Computed values

compound & symmetry & system & theory & remark & result & observed \\
\hline
CdHgSSe & R3m & (11-20) surface, 8.5 Å film & DFT (PBEsol) & - & surface energy 0.28 J/m² & - \\
tetragonal In$_{2}$GaAs$_{3}$ & I$\bar{4}$m2 & (100) facet, 4.2 Å film & PBEsol+D3 & doubtful: it includes the strain energy of another functional's geometry & surface energy 0.65 J/m² & - \\
trigonal GeBi$_{4}$Te$_{7}$ & P$\bar{3}$m1 & V$_{\mathrm{Te}}$ (q = 0) center (site 1 of 4), 36-atom cell & PBEsol0 & - & calculated widest gap near the Fermi level 1.311 eV; calculated gap between filled and empty levels 1.311 eV & undoped GeBi4Te7 (P-3m1): band gap 0.21 eV (powder, temperature dependence of resistivity in the intrinsic region) \\
MoC & - & (11-20) film, about 7 Å thick & r2SCAN meta-GGA & - & work function 4.25 eV & - \\
monoclinic GeSnO$_{4}$ & P2$_{1}$/c & - & rigid-ion Morse (force field) & - & volume 10.6 Å³ per atom & - \\
Cd2AsBr & R3m & In_Cd defect (3-fold site), 1 out of 14 & DFT-LDA & - & calculated gap between filled and empty levels 0.000 eV & - \\
cubic Zr$_{4}$C$_{3}$N & Pm$\bar{3}$m & - & MACE-MPA-0 (machine-learned potential) & - & elastic Debye temperature 748.1 K & - \\
rhombohedral InNbSi$_{2}$ & R3m & - & PET-MAD-S 1.6 (machine-learned potential) & - & formation energy 0.16 eV per atom & - \\
orthorhombic Ga$_{4}$PAs$_{2}$Sb & Pmm2 & - & DFT (PBEsol) & - & shear modulus (Hill average) 41.66 GPa; Young's modulus (Hill average) 103.7 GPa; highest zone-centre vibration of the computed cell 348.4 cm⁻¹; Poisson's ratio (Hill average) 0.244; Vickers hardness (empirical estimate) 6.291 GPa; longitudinal speed of sound in a polycrystal 4.876 km/s & - \\
monoclinic InGaS$_{3}$ & Cm & (010) facet, 3.8 Å film & HSE06@PBE & - & calculated smallest direct gap 3.412 eV & bulk InGaS3 (P61): band gap 2.73 eV (imaging spectroscopic ellipsometry) \\
O3-LiMoO$_{2}$ & - & (11$\bar{2}$0) facet, 5.5 Å film & DFT (PBE) & - & ionization potential 3.11 eV & - \\
monoclinic Ru$_{2}$Ni$_{2}$Cu & C2/m & (001) facet, 10.8 Å film & DFT (PBEsol) & - & mean distance to the nearest neighbour 2.463 Å; distance between the film's outermost nuclei 9.294 Å; shortest distance between two atoms 2.446 Å & - \\
PbCdSSe & R3m & In substituting for Pb, 1 in 7 & DFT (PBE) & doubtful: it includes the strain energy of another functional's geometry & substitution energy 0.63 eV & - \\
Si2CGe & R3m & - & DFT-LDA & - & density of states within about 0.4 eV of the Fermi level 0.200 states/eV per atom & - \\
zinc-blende GaN & F-43m & (110) surface, 9.6 Å film & DFT (PBE) & - & electron affinity 4.30 eV & GaN (wurtzite, P63mc): electron affinity 4.1 eV (298 K) \\
HfSiC2 & P3m1 & P substituting for C (site 3 of 6), 5.56% P & r2SCAN meta-GGA & - & lattice constant a 3.331 Å; lattice constant c 16.79 Å; mean distance from the doped site to its 4 nearest neighbours 2.355 Å; change in volume per atom 2.885 % & - \\